MgHgTe10 [C2/m] by optB88-vdW → density of states within about 0.4 eV of the Fermi level 0.327 states/eV per atom
CrOsO6 [P4/mbm, No. 127], under biaxial strain of +1% in the (001) plane, other dimensions fixed by PBEsol → density of states within about 0.4 eV of the Fermi level 0.453 states/eV per atom, energy relative to the unstrained cell 2.002 meV/atom, mean in-plane stress, positive in tension 2.620 GPa
MnFe4B2P [I4/mcm, No. 140], under biaxial strain of -4.5% in the (100) plane, other dimensions fixed by PBEsol → density of states within about 0.4 eV of the Fermi level 0.954 states/eV per atom, spin polarisation near the Fermi level -13.02 %, largest spin moment on one atom 1.416 μB, energy relative to the unstrained cell 66.11 meV/atom, mean in-plane stress, positive in tension -27.08 GPa
Ti2NbMoS8 [P3m1, No. 156] by PBE → density of states within about 0.4 eV of the Fermi level 0.383 states/eV per atom
HfSn3Se8 [P-4m2] by PBE → density of states within about 0.4 eV of the Fermi level 0.251 states/eV per atom
InB3N4 [C2/m, No. 12] by rev-vdW-DF2 → density of states within about 0.4 eV of the Fermi level 0.140 states/eV per atom
AlBP2 [Amm2, No. 38] by r²SCAN+rVV10 → density of states within about 0.4 eV of the Fermi level 0.062 states/eV per atom
FeGa2Te4 [P-42m, No. 111], +2% equibiaxial strain in (001) by PW91 → density of states within about 0.4 eV of the Fermi level 0.380 states/eV per atom, largest spin moment on one atom 2.947 μB
Rh3PtNi2Al6 [P4mm, No. 99], -2.25% equibiaxial strain in (001) by PBEsol → density of states within about 0.4 eV of the Fermi level 0.362 states/eV per atom, energy relative to the unstrained cell 4.918 meV/atom, mean in-plane stress, positive in tension -2.992 GPa
Ru4RhCoAl6 [P4mm, No. 99], +1.5% equibiaxial strain in (001) by PBE → density of states within about 0.4 eV of the Fermi level 0.558 states/eV per atom, energy relative to the unstrained cell 6.727 meV/atom, mean in-plane stress, positive in tension 5.093 GPa
RuCo2NiSi8 [C2/m] by r2SCAN → density of states within about 0.4 eV of the Fermi level 0.333 states/eV per atom
Sn2Si4C5Ge [Pm, No. 6] by MS2 → density of states within about 0.4 eV of the Fermi level 0.088 states/eV per atom
Mo2Nb4C3N3 [P3m1, No. 156] by LDA → density of states within about 0.4 eV of the Fermi level 0.325 states/eV per atom
WHfS4 [P-3m1, No. 164] by r2SCAN → density of states within about 0.4 eV of the Fermi level 0.102 states/eV per atom
IrAl5Cu [P-6m2, No. 187], under biaxial strain of +4.5% in the (0001) plane, other dimensions fixed by PBE → density of states within about 0.4 eV of the Fermi level 0.430 states/eV per atom, mean in-plane stress, positive in tension 7.420 GPa
Mn5Ge3 [P63/mcm], on the lattice of Mn5Si3 by PBEsol → density of states within about 0.4 eV of the Fermi level 0.894 states/eV per atom, spin polarisation near the Fermi level -3.24 %, largest spin moment on one atom 2.737 μB; vs measured: unstrained Mn5Ge3 (hexagonal Mn5Si3-type (D8_8), P63/mcm): ordered moment = 2.35 μB (powder, for Mn, 50 K, vibrating sample magnetometry)
sigma-Ta2Al by PBE → density of states within about 0.4 eV of the Fermi level 0.636 states/eV per atom
LiSr2InSb2 [Pmn21, No. 31], shear strain of +0.75% between the [010] and [001] directions by PBEsol → density of states within about 0.4 eV of the Fermi level 0.300 states/eV per atom
Ti2W2AlC3 [P3m1] by SCAN → density of states within about 0.4 eV of the Fermi level 0.275 states/eV per atom
TiMoGe4 [P2/c, No. 13] by LDA → density of states within about 0.4 eV of the Fermi level 0.476 states/eV per atom
rock salt InN [Fm-3m, No. 225] by PBEsol (remark: doubtful) → density of states within about 0.4 eV of the Fermi level 0.029 states/eV per atom
NbMn2Al [Fm-3m, No. 225], ↑↓↑↓ spin stacking of (111) planes by WC → density of states within about 0.4 eV of the Fermi level 1.337 states/eV per atom, largest spin moment on one atom 0.000 μB
La3BiAl2O9 [P4/mmm] by WC (remark: doubtful) → density of states within about 0.4 eV of the Fermi level 0.281 states/eV per atom
Ag5In3Bi4 [Pmm2, No. 25], constrained to the Ag5In3Sb4 lattice by r2SCAN → density of states within about 0.4 eV of the Fermi level 0.348 states/eV per atom